DFT results

RbLiLu2O4 (R3m) was studied in r2SCANh, where its volume equals 14.3 Å³ per atom.

Within r2SCAN+U, FeTiF7 (I4_122) is found to have a volume of 15.0 Å³ per atom.

full-Heusler Rh2MnPb was studied in PBE, where its volume equals 16.4 Å³ per atom. Measurements on it find a volume of 15.87 Å³/atom (diffraction).

wurtzite MgS (P6_3mc) was studied in HSE06, where its volume equals 22.7 Å³ per atom. Experiment gives MgS (Fm-3m) a volume of 17.61 Å³/atom (diffraction).

Li7Pb2 (P-3m1) was studied in r2SCAN, where its volume equals 18.5 Å³ per atom. When it is measured, the volume is 18.66 Å³/atom (diffraction).

Within r2SCAN, K2WTcO6 (R-3m) is found to have a volume of 12.2 Å³ per atom.

YIrSi (P-6m2) was studied in r2SCAN, where its volume equals 19.8 Å³ per atom.

Mn3TeCl4 (P3m1) was studied in r2SCAN+U+rVV10, where its volume equals 23.6 Å³ per atom.

Within r2SCANh, La2WH6 (Fm-3m) is found to have a volume of 12.3 Å³ per atom.

Within HSE06, HgAs2O6 (P-31m) is found to have a volume of 11.4 Å³ per atom. In experiments on HgAs2O6 (P-31m), the volume is 11.28 Å³/atom (293 K, diffraction).

U3Co9Ni2B4 (P6/mmm) was studied in r2SCAN, where its volume equals 11.5 Å³ per atom.

Within r2SCAN, Co3Ni4Sn (Fmmm) is found to have a volume of 11.8 Å³ per atom.